First-principles data

At the PBE level, an isolated sheet of Zr2SnPtSe8 shows a conduction band minimum below the vacuum level of 5.01 eV.
At the r2SCAN level, simple cubic Sb (at 8 GPa) shows a unit-cell parameter a of 2.981 Å, a mass density of 7.630 g/cc, an average nearest-neighbor distance of 2.981 Å, a min. Sb–1NN distance of 2.981 Å, a longest Sb bond length in the first coordination shell of 2.981 Å and a volume change of -9.928 %. As measured, Sb (Pm-3m) at ambient pressure has a = 3.16 Å (diffraction). As measured, Sb (α, R-3m) at ambient pressure has a density of 6.68 g/cm³.
At the rVV10 level, PbSeO3 (space group P21/m) (-0.8% biaxial strain in the (001) plane) shows an average volume per atom of 16.2 Å3/atom. Experiment gives unstrained PbSeO3 (P21/m) a volume of 15.93 Å³/atom (diffraction).
At the PET-OMAD-S (machine-learned potential) level, trigonal ordered Sn0.625Si0.375 (space group P3m1) shows an elastic tensor component C44 of 8.67 GPa.
At the PW91 level, zinc-blende HfC (space group F-43m) (at 4 GPa) shows a theoretical min. direct gap of 0.257 eV.
According to rev-vdW-DF2, Mo6GaBi (space group Pm-3) (remark: doubtful: it includes the strain energy of another functional's geometry) has a formation enthalpy of 0.19 eV/atom.
According to r²SCAN+D3(BJ), rock-salt CdS has an average volume per atom of 19.9 Å3/atom. As measured, CdS (F-43m) has a volume of 24.81 Å³/atom (diffraction).
At the HSE06@PBE level, hexagonal K6ZnTe4 (space group P6_3mc) (+1% biaxial strain in the (0001) plane) shows a theoretical min. direct gap of 2.222 eV.
At the HSE06 level, hexagonal BN (space group P-6m2) (+3% biaxial strain in the (0001) plane, other dimensions held) shows a theoretical min. direct gap of 5.561 eV. Measurements on BN (hexagonal (layered), P63/mmc) find a smallest direct gap of 6.42 eV (film, 300 K, photocurrent excitation spectroscopy).
At the PBEsol level, Cd6HgSeTe6 (space group Cm) shows a theoretical band gap Eg of 0.21 eV.
At the r2SCAN level, tetragonal CaAl2HfO6 (space group P4/mmm) shows a formation enthalpy of -3.19 eV/atom.
According to PBEsol, hexagonal MoCo (space group P-6m2) has an average volume per atom of 12.8 Å3/atom.
At the PBE level, monoclinic Pb2PtMoF12 (space group C2/m) shows a net spin moment of 0.12 μ_B/atom.
At the PBEsol level, cubic BaPbO3 (space group Pm-3m) shows a compression modulus of 113 GPa.
According to PBE+D3, β-GaS (space group P6_3/mmc) has a theoretical band gap Eg of 1.59 eV. As measured, it has a band gap of 2.5 eV.
At the r2SCAN level, TiWNbC2 (space group R3m) (on the lattice of TiWMoC2) shows a DOS within ~0.2 eV of EF of 0.337 states/eV per atom.